Calculated properties

crystal & space group & functional & largest driving force per Mn atom to decompose in water at pH 14 from 0.6 to 1.5 V [eV] \\
\hline
LiYMn3O8 & Cm & derived from a Pourbaix diagram (r2SCAN+U, with tabulated energies of ions and oxides) & 0.64 \\